Pd4Au3Al intermetallic [Fmmm] by EAM (force field) (remark: doubtful: it relaxed to a cell whose proportions differ from the given one's by over 8%) → volume 15.8 Å³/atom
Mn3Co2 intermetallic [C2/c] by PET-OMat-S (machine-learned potential) → volume 10.5 Å³/atom
PdNi3In6 intermetallic [P3m1] by DFT (r2SCAN) → volume 18.2 Å³/atom
SrMg5In6 intermetallic [Cmmm] by PET-OMat-S (machine-learned potential) (remark: doubtful: it relaxed to a cell whose proportions differ from the given one's by over 8%) → volume 25.3 Å³/atom
vanadium molybdenum silicide V3Mo3Si2 [R32] by PET-MAD-S 1.6 (machine-learned potential) → volume 13.6 Å³/atom
Zr5GaCdIn [Ima2] by PET-OMat-S (machine-learned potential) → volume 21.8 Å³/atom
Ba2NiCu [R3m] by MACE-MPA-0 (machine-learned potential) → volume 36.3 Å³/atom
FH5K3Sc [P1] by PET-MAD-S 1.6 (machine-learned potential) → volume 17.6 Å³/atom
Ta8Nb3 intermetallic [C2/m] by DFT (r2SCAN) → volume 18.0 Å³/atom
GeSi3Sr2Zn4 [P-4m2] by DFT (r2SCAN) → volume 19.4 Å³/atom
Sc2Ru4GaIn [P4/mmm] by DFT (r2SCAN) → volume 15.7 Å³/atom
Ti2In [Cmcm] by DFT (r2SCAN) → volume 18.4 Å³/atom
cesium vanadium chloride CsVCl6 [F-43m] by DFT (r2SCAN) → volume 33.0 Å³/atom
Ru3Rh5 intermetallic [Pmm2] by MACE-MPA-0 (machine-learned potential) → volume 13.9 Å³/atom
Sc4Zr5 intermetallic [I4/mmm] by r2SCAN+D3(BJ)-ATM → volume 23.5 Å³/atom
MnIr4 [I4/m] by DFT (r2SCAN) (remark: not the ground state) → volume 14.1 Å³/atom
scandium tantalum niobium oxide Sc2TaNbO8 [Immm] by MS-PBEl → volume 12.2 Å³/atom
silver indium bismuth telluride AgIn2BiTe2 [I-4m2] by PET-OMat-S (machine-learned potential) → volume 36.8 Å³/atom
sodium oxide NaO [P6_3/mmc] by SevenNet-l3i5 (machine-learned potential) → volume 12.9 Å³/atom; vs experiment: NaO (P-62m): volume 12.48 Å³/atom (diffraction)
CsAcS2 [R3m] by DFT-PBEsol → volume 33.8 Å³/atom
Ag2Ga2SeTe3 [C2] by DFT (r2SCAN) → volume 29.1 Å³/atom
PtSe3TaTe [Cm] by rVV10 → volume 24.4 Å³/atom
LaPdIn4 [Cmcm] by DFT (r2SCAN) → volume 24.1 Å³/atom
Ga6AlInAs6Sb2 [Pm] by DFT (r2SCAN) → volume 24.9 Å³/atom